Calculated properties

hexagonal Na6GeS (space group P-6m2, no. 187), under an applied pressure of 4 GPa / PBEsol / atomic volume: 21.7 A^3/atom
trigonal ordered CdMnSe0.5Te1.5 (space group P3m1, no. 156) / r2SCAN / atomic volume: 25.5 A^3/atom
Pb2HfZrO6 (space group R3m), -0.5% uniaxial strain along [11-20] / MACE-MPA-0 (machine-learned potential) / atomic volume: 15.0 A^3/atom
Ba2ZrTiO6 (space group Fm-3m), -1.5% uniaxial strain along [111] / PBE / atomic volume: 13.9 A^3/atom
monoclinic In2GeSiO7 (space group Cm, no. 8) / LDA / atomic volume: 12.1 A^3/atom
monoclinic AlSc5N6 (space group C2/m, no. 12) / PET-OMAD-S (machine-learned potential) / atomic volume: 10.7 A^3/atom
hexagonal CuSc2S3Se (space group P-6m2, no. 187), uniaxial strain ∥ [11-20]: -0.75% / PBE+D3(BJ) / atomic volume: 20.8 A^3/atom
tetragonal Ru2NbTi (space group P4/mmm, no. 123) / PBE / atomic volume: 15.2 A^3/atom
wurtzite CdS / PBEsol / atomic volume: 24.8 A^3/atom [experiment: volume 25.12 Å³/atom (diffraction)]
Hf3Nb3C4 (space group P3m1), at 5 GPa / r2SCAN / atomic volume: 13.9 A^3/atom
HAlO2 (space group Pnnm) / PBE+D3(BJ) / atomic volume: 7.0 A^3/atom [experiment: HAlO2 (Pnma): volume 7.37 Å³/atom (diffraction)]
orthorhombic FeCsS2 (space group Immm, no. 71), uniaxial strain ∥ [010]: +1% / PBE (remark: doubtful: it relaxed to a cell whose proportions differ from the given one's by over 8%) / atomic volume: 30.0 A^3/atom [experiment: unstrained FeCsS2 (Immm): volume 28.79 Å³/atom (diffraction)]
trigonal AlCrTiC (space group P-3m1, no. 164) / PET-MAD-S 1.6 (machine-learned potential) / atomic volume: 12.4 A^3/atom
1T-NbSe2 (space group P-3m1, no. 164) / optB88-vdW / atomic volume: 22.2 A^3/atom [experiment: NbSe2 (P-6m2): volume 22.24 Å³/atom (diffraction)]
wurtzite GaN (space group P63mc, no. 186) / PBE / atomic volume: 11.8 A^3/atom [experiment: volume 11.52 Å³/atom (diffraction)]
trigonal ordered Mg2Ge0.5Si0.5O4 (space group P3m1, no. 156), uniaxial strain ∥ [0001]: -0.8% / r2SCAN / atomic volume: 10.6 A^3/atom
orthorhombic TaZr2TiSi4 (space group Pmmm, no. 47) / PBEsol / atomic volume: 16.1 A^3/atom
monoclinic Ti3PdGe2Si2 (space group Pm, no. 6) / PBEsol / atomic volume: 15.6 A^3/atom
monoclinic HgZnCd2Mg2Te6 (space group C2, no. 5), -0.5% isotropic strain within the (100) plane / LDA / atomic volume: 31.6 A^3/atom
TaTiC2 (space group P4/mmm), at 5 GPa / MACE-MPA-0 (machine-learned potential) / atomic volume: 10.5 A^3/atom
GeScSbSe2Te2 (space group I-4m2), +2.4% uniaxial strain along [001] / r2SCAN / atomic volume: 28.6 A^3/atom
orthorhombic IrRu3 (space group Imm2, no. 44), +1.6% isotropic strain within the (100) plane / PBE / atomic volume: 14.2 A^3/atom
monoclinic ordered Ga1.5Al0.5NAs (space group Cm, no. 8) / SevenNet-0 (machine-learned potential) / atomic volume: 17.6 A^3/atom
rhombohedral Al2Cu3Ag3 (space group R-3m, no. 166), -1.2% isotropic strain within the (0001) plane / EAM (force field) / atomic volume: 15.1 A^3/atom
HfZr3Se8 (space group R-3m) / CHGNet 0.3.0 (machine-learned potential) / atomic volume: 23.8 A^3/atom
calcite-type FeBO3 (space group R-3c) / PBEsol (remark: not the ground state) / atomic volume: 8.9 A^3/atom [experiment: volume 8.95 Å³/atom (diffraction)]
monoclinic Zn4Co3FeO8 (space group Cm, no. 8) / PBE+U / atomic volume: 12.4 A^3/atom
rhombohedral BiLiCl6 (space group R-3, no. 148), uniaxial strain ∥ [0001]: -1% / PBEsol / atomic volume: 24.3 A^3/atom
cubic NiMo3 (space group Pm-3m, no. 221) / PBEsol / atomic volume: 14.0 A^3/atom
YbAu2In (space group Fm-3m), +1.5% biaxial strain in the (111) plane / PBEsol (remark: doubtful) / atomic volume: 20.3 A^3/atom [experiment: unstrained YbAu2In (Fm-3m): volume 20.18 Å³/atom (diffraction)]
hexagonal Co2Cu (space group P-6m2, no. 187) / MACE-MPA-0 (machine-learned potential) / atomic volume: 11.3 A^3/atom
PrNbNi11 (space group Imm2) / PBE / atomic volume: 12.8 A^3/atom